Simulation summary

* tetragonal TlNbO3 (#99): HSE computed energy band gap 1.25 eV
* Be10P2Se7 (P3m1): HSE computed energy band gap 1.49 eV
* monoclinic Ta2O5 (#5): r²SCAN computed energy band gap 2.87 eV; vs measured: Ta2O5 (orthorhombic): band gap 4.1 eV
* LaCd3N3 (P63/m): HSE computed energy band gap 0.52 eV
* tetragonal K3VO4 (#121): GW (G0W0 from r2SCAN) computed energy band gap 6.14 eV
* AgNbO3 (Pm-3m): HSE computed energy band gap 2.73 eV; vs measured: AgNbO3 (phase not stated): band gap 2.9 eV
* Pb2ThO4 (P-3m1): HSE computed energy band gap 3.48 eV
* BiAlTe (R-3m): r2SCAN+D4 computed energy band gap 0.38 eV
* palmierite-type Ba3Nb2O8 (#166): HSE computed energy band gap 6.14 eV
* FeOCl-type ZrNCl: HSE computed energy band gap 2.92 eV; vs measured: ZrNCl (R-3m): band gap 3.0 eV
* trigonal Pb2Fe(CN)6 (#147): HSE computed energy band gap 4.75 eV
* rhombohedral ThZrN2 (#166): r2SCAN+rVV10 computed energy band gap 0.00 eV
* trigonal KAgSc2O4 (#164): HSE computed energy band gap 4.26 eV
* orthorhombic CuSeS (#31): r²SCAN computed energy band gap 0.00 eV; vs measured: CuSeS (phase not stated): band gap 0 eV (a metal, no gap)
* Rb2GeF6 (P63mc): r²SCAN computed energy band gap 7.28 eV
* CuNbCl6 (R-3): HSE computed energy band gap 1.67 eV